Q: What does DFT-PBEsol give for PtPd3Ge2Si2 [Pm] (under +1.12% shear between [100] and [010])?
A: The mean distance to the nearest neighbour is 2.449 Å, the shortest distance from Ge to its first shell of neighbours is 2.471 Å and the longest distance from Ge to its first shell of neighbours is 2.903 Å.

Q: What does DFT-PBEsol give for a 2D form of CuSnO2?
A: The density of states within about 0.2 eV of the Fermi level is 0.241 states/eV per atom.

Q: What does PET-MAD-S 1.6 (machine-learned potential) give for ZrMoCN [P-3m1] (-3% isotropic strain within the (0001) plane)?
A: The volume is 11.3 Å³ per atom.

Q: What does MACE-MPA-0 (machine-learned potential) give for Na4ReN2S [P4/mmm]?
A: The lowest optical phonon at the zone centre (negative if imaginary) is 43.21 cm⁻¹.

Task: estimate the DFT-PBEsol result for Lu2InGaO6 [P-3m1].
Answer: density 7.799 g/cm³, mean distance to the nearest neighbour 2.139 Å, lattice constant a 3.501 Å, lattice constant c 12.65 Å and mean distance from the Lu site to its 5 nearest neighbours 2.104 Å

Q: What does vdW-DF-C09 give for Ga2CuIn [P4/mmm]?
A: The energy of formation is 0.14 eV per atom.

Task: estimate the DFT-r2SCAN result for PrN [Fm-3m].
Answer: volume 16.1 Å³ per atom
In the lab, PrN (Fm-3m) shows a volume of 17.12 Å³/atom (diffraction).

Task: estimate the DFT-r2SCAN result for Ta3NbC4 [C2/m].
Answer: shortest distance from Ta to its first shell of neighbours 2.225 Å and longest distance from Ta to its first shell of neighbours 2.234 Å

Task: estimate the GLLB-SC result for ScGa2AlO6 [R3].
Answer: mean electron mass 0.41 electron masses

Q: What does DFT-PBE give for Cs2SnI6 [Fm-3m]?
A: The shear modulus (Hill average) is 3.47 GPa, the Young's modulus (Hill average) is 8.92 GPa, the elastic constant C11 is 10.07 GPa, the elastic constant C12 is 5.43 GPa and the elastic constant C44 is 4.54 GPa.

Task: estimate the DFT-PBE result for HfPtS2Se2 [Pm].
Answer: hole mass (harmonic mean over directions) 0.726 m_e

Q: What does DFT-PBE give for BaMnCoAs2 [I-4m2] (remark: doubtful)?
A: The density of states within about 0.2 eV of the Fermi level is 0.638 states/eV per atom, the spin polarisation near the Fermi level is 22.50 % and the largest spin moment on one atom is 2.743 μB.

Q: What does DFT-r2SCAN give for fluorite ThO2 (under +3.6% shear between [001] and [110]) (remark: without LO-TO splitting)?
A: The top optical phonon is 454 cm⁻¹.
As measured, unstrained ThO2 (Fm-3m) has a highest zone-centre phonon of 465.7 cm⁻¹ (Raman).

Q: What does GW (G₀W₀@PBE) give for cubic WO3?
A: The calculated band gap is 1.08 eV.
Measurements on WO3 (P21/c) find a band gap of 2.6 eV (n-type).

Q: What does DFT-r2SCAN give for PdRu3Ge2Si2 [Pm]?
A: The volume is 14.3 Å³ per atom.

Q: What does PET-OMat-S (machine-learned potential) give for Al2AsSb [P3m1] (-2% isotropic strain within the (0001) plane)?
A: The energy relative to the unstrained cell is 8.726 meV/atom and the mean in-plane stress, positive in tension is -2.679 GPa.

Task: estimate the DFT-PBE result for FeRhNi2 [P3m1].
Answer: density 9.404 g/cm³, mean distance to the nearest neighbour 2.525 Å, lattice constant a 2.608 Å, lattice constant c 8.275 Å and mean distance from the Rh site to its 12 nearest neighbours 2.615 Å

Task: estimate the DFT-PBEsol result for hcp In [P63/mmc].
Answer: density 7.389 g/cm³, mean distance to the nearest neighbour 3.274 Å, lattice constant a 3.361 Å, lattice constant c 5.275 Å and mean distance from the In site to its 12 nearest neighbours 3.318 Å
Measurements on In (face-centred tetragonal, I4/mmm) find a density of 7.31 g/cm³ (293 K).

Task: estimate the PBE+D3(BJ) result for In3GaTe4 [P3m1] (-3% isotropic strain within the (0001) plane).
Answer: mean electron mass 0.31 electron masses

Task: estimate the non-SCC DFTB+LJ (tight binding) result for rock salt BN.
Answer: calculated band gap 2.81 eV
Experimentally, BN (hexagonal, P63/mmc) has a band gap of 5.96 eV (quasi-direct).

Q: What does PET-OMat-S (machine-learned potential) give for Pb2GeSi [C2/m]?
A: The energy of formation is 0.26 eV per atom.

Q: What does MACE-MPA-0 (machine-learned potential) give for ZrTaCSi [P4/mmm]?
A: The shear modulus (Hill average) is 99.47 GPa, the Young's modulus (Hill average) is 250.0 GPa, the elastic constant C11 is 325.5 GPa, the elastic constant C12 is 186.2 GPa, the elastic constant C13 is 56.26 GPa and the elastic constant C33 is 313.9 GPa.

Q: What does r2SCAN+rVV10 give for Ba2PbNbO6 [P4/mmm]?
A: The density of states within about 0.2 eV of the Fermi level is 0.055 states/eV per atom.

Q: What does PBEsol+D3 give for Janus SnSSe (uniaxial strain ε = +1.2% along [11-20])?
A: The mean electron mass is 0.27 electron masses.